First-principles data

At the HSE06 hybrid DFT level, tetragonal ordered Mg0.625Zn0.375O [P4/mmm, No. 123] shows a calculated VBM–CBM gap of 3.92 eV. According to r2SCAN+rVV10, triclinic Fe3Al2Si3 [P-1, No. 2] has a calculated VBM–CBM gap of 0.41 eV. When it is measured, the band gap is 0.18 eV (polycrystal, Arrhenius plot of resistivity). At the HSEsol level, monoclinic sodium digermanate [P21/c, No. 14] shows a calculated VBM–CBM gap of 4.99 eV. According to HSE06 hybrid DFT, orthorhombic Ga2Ge2S5 [Pna21, No. 33] has a calculated VBM–CBM gap of 2.75 eV. According to r2SCANh, MgZn3Se4 [P-43m] has a calculated VBM–CBM gap of 2.72 eV. According to HSE06 hybrid DFT, Sc16SnSi15O56 [R-3c] has a calculated VBM–CBM gap of 5.67 eV. According to HSE06 hybrid DFT, orthorhombic LiSb3O8 [Immm, No. 71] has a calculated VBM–CBM gap of 2.36 eV. According to r2SCANh, monoclinic Ca11ZrC24 [C2/m, No. 12] has a calculated VBM–CBM gap of 1.16 eV. At the HSE06 hybrid DFT level, hexagonal Sr4AgAsSeS2 [P63/mmc, No. 194] shows a calculated VBM–CBM gap of 0.96 eV. At the HSEsol level, triclinic thorium pyrophosphate [P-1, No. 2] shows a calculated VBM–CBM gap of 7.40 eV. According to DD-RSH-CAM with spin-orbit coupling, trigonal Cd2I3 [P-3m1, No. 164] has a calculated VBM–CBM gap of 3.18 eV. At the HSE06 hybrid DFT level, trigonal Cu2MgI4 [P-3m1, No. 164] shows a calculated VBM–CBM gap of 3.09 eV. At the r2SCAN+U level, CaMnHfO4 [Pmc21] shows a calculated VBM–CBM gap of 1.95 eV. At the r2SCANh level, triclinic Ag15Al16SbTe8S24 [P1, No. 1] (non-spin-polarized) shows a calculated VBM–CBM gap of 1.81 eV. At the r2SCANh level, LiCuAl2S4 [Pc] shows a calculated VBM–CBM gap of 3.85 eV. According to HSE06 hybrid DFT, MgBe2Se3 [Imm2] has a calculated VBM–CBM gap of 3.47 eV.